| formula | symmetry | case | method | remark | calculated bandgap [eV] | experiment |
|---|---|---|---|---|---|---|
| orthorhombic NiCoSi2 | Pmn2_1, orthorhombic | -0.5% equibiaxial strain in (100) | PBE | - | 0.00 | - |
| GeSi3O8 | C2 | -2.4% uniaxial strain along [100] | HSE06@PBE | - | 6.57 | - |
| HfO2 | P42/nmc | - | GW (G₀W₀@PBE) | - | 6.13 | HfO2 (phase not stated): band gap 5.8 eV (approximate) |
| cubic strontium titanate | - | +2% equibiaxial strain in (110) | PBE0 | - | 3.81 | unstrained SrTiO3 (Pm-3m): band gap 3.2 eV (bulk) |
| Ga2PSb | P3m1 | +2% biaxial strain in the (0001) plane, other dimensions held | PBE | - | 0.00 | - |
| gallium arsenide | - | - | GW (G₀W₀@PBE) | - | 1.58 | band gap 1.42 eV (300 K, bulk) |
| tetragonal CaNa2OF2 | P4/mmm, tetragonal | biaxially strained by +1% in the (001) plane, cell otherwise fixed | PBEsol | - | 2.16 | - |
| trigonal SnZrCl6 | P-31m, trigonal | - | LDA | - | 2.28 | - |
| monoclinic Al5CuCo | Cm, monoclinic | +0.5% equibiaxial strain in (010) | PBEsol | - | 0.00 | - |
| tetragonal ZnMgO2 | P-4m2, tetragonal | +1.8% [100]/[001] shear strain | HSE06@PBE | - | 3.85 | ZnMgO2 (alloy, P63mc): band gap 4.5 eV (film) |
| trigonal AlBN2 | P3m1, trigonal | P = 4 GPa | PBE0@PBE | - | 6.16 | - |
| Y6MoO12 | R-3 | - | HSE06@PBE | - | 4.16 | - |
| orthorhombic NbInS4 | Cmmm, orthorhombic | P = 8 GPa | PBE | - | 0.00 | - |
| rhombohedral bismuth scandate | R3m, rhombohedral | - | PBEsol | - | 2.76 | - |
| rhombohedral lead bromide | R-3m, rhombohedral | relaxed from R-3m polymorph 1 | LDA | - | 2.27 | PbBr2 (Pnma): band gap 4.23 eV (from exciton spectrum) |
| rhombohedral IGZO | R3m, rhombohedral | +2.4% equibiaxial strain in (0001) | HSE06 | - | 2.67 | unstrained InGaZnO4 (phase not stated): band gap 3.4 eV |
| trigonal Ba3SiSe | P3m1, trigonal | keeping the Sr3SiSe lattice | PBE | - | 0.34 | - |
| tetragonal SnTiS4 | I-4m2, tetragonal | P = 3 GPa | rSCAN | - | 0.55 | - |
| tetragonal Al2Ru | I4/mmm, tetragonal | P = 15 GPa | PBEsol | - | 0.00 | Al2Ru (Fddd) at ambient pressure: band gap 0.3 eV (polycrystal, 95% dense, Arrhenius fit of resistivity above 500 K) |
| CuPt-ordered In2AsSb | R3m | - | PBE+D3(BJ) | - | 0.00 | InAs0.50Sb0.50 (alloy, zinc blende, F-43m): band gap 0.11 eV (film, 5 K, magneto-infrared transmission) |
| tetragonal PbGeP2 | I-42d, tetragonal | - | PBE | doubtful: so small a gap may close between the k-points | 0.02 | - |
| germanium selenide | - | sheet, +0.75% in-plane biaxial strain | HSE06 | - | 1.60 | - |
| SnSi3O8 | C2 | -2% biaxial strain in the (001) plane | PBE | - | 3.43 | - |
| rhombohedral Al2GaYO6 | R32, rhombohedral | +3% equibiaxial strain in (0001) | GLLB-SC | - | 4.31 | - |